Calculated properties

Task: estimate the r2SCAN+U result for Co2Li5F12 (space group C2).
Answer: average volume per atom 10.8 A^3/atom

Task: estimate the DFT-PBE result for Li2NiSb (space group F-43m).
Answer: average volume per atom 14.5 A^3/atom

Task: estimate the DFT-r2SCAN result for LaSbOSe2 (space group P-42m).
Answer: average volume per atom 25.0 A^3/atom

Task: estimate the DFT-r2SCAN result for InFe3N (space group Pm-3m).
Answer: average volume per atom 12.1 A^3/atom

Task: estimate the DFT-PBE result for Ru3MnC (space group Pm-3m).
Answer: average volume per atom 12.9 A^3/atom

Task: estimate the DFT-r2SCAN result for MoRbBr4 (space group C2/c).
Answer: average volume per atom 32.3 A^3/atom

Task: estimate the r2SCAN+rVV10 result for CuAc2KSe4 (space group Cmcm).
Answer: average volume per atom 30.6 A^3/atom

Q: What does r2SCAN+rVV10 give for RbGaMoI7 (space group Cmc21)?
A: The average volume per atom is 39.4 A^3/atom.

Q: What does r2SCAN+U give for FeScO4H2 (space group Cc)?
A: The average volume per atom is 8.9 A^3/atom.

Q: What does DFT-r2SCAN give for Si2B2O7 (space group P6mm)?
A: The average volume per atom is 21.6 A^3/atom.

Task: estimate the DFT-r2SCAN result for V5Ge2Si (space group I4/mcm).
Answer: average volume per atom 13.6 A^3/atom

Task: estimate the DFT-r2SCAN result for Ni3V (space group I4/mmm).
Answer: average volume per atom 10.9 A^3/atom

Task: estimate the HSEsol result for LuRbSe2 (space group R-3m).
Answer: average volume per atom 28.6 A^3/atom
As measured, it has a volume of 29.06 Å³/atom (153 K, diffraction).

Q: What does DFT-r2SCAN give for Cr3K4O6Br7 (space group P-1)?
A: The average volume per atom is 25.8 A^3/atom.

Q: What does DFT-r2SCAN give for NbFeN2 (space group P6_3/mmc)?
A: The average volume per atom is 10.2 A^3/atom.

Task: estimate the r2SCAN+U+rVV10 result for CrVO3(OH) (space group Pm).
Answer: average volume per atom 8.8 A^3/atom

Task: estimate the r2SCAN+U result for RuMnCa2O6 (space group P2_1/c).
Answer: average volume per atom 11.1 A^3/atom

Q: What does r2SCAN+rVV10 give for Bi2CuO2I3 (space group P4/nmm)?
A: The average volume per atom is 24.9 A^3/atom.

Task: estimate the DFT-r2SCAN result for GaCoMn2 (space group P4_122).
Answer: average volume per atom 13.1 A^3/atom

Task: estimate the r2SCAN+rVV10 result for Eu2CaH6 (space group P-62m).
Answer: average volume per atom 12.5 A^3/atom

Task: estimate the HSEsol result for In2AlP3 (space group Cmc21).
Answer: average volume per atom 23.3 A^3/atom

Q: What does DFT-PBE give for Hf5Y2O13 (space group C2)?
A: The average volume per atom is 12.3 A^3/atom.

Task: estimate the DFT-r2SCAN result for Sn3Al3Yb2 (space group Cmmm).
Answer: average volume per atom 21.9 A^3/atom

Task: estimate the r2SCAN+U result for CoK2O3 (space group Cmme).
Answer: average volume per atom 18.2 A^3/atom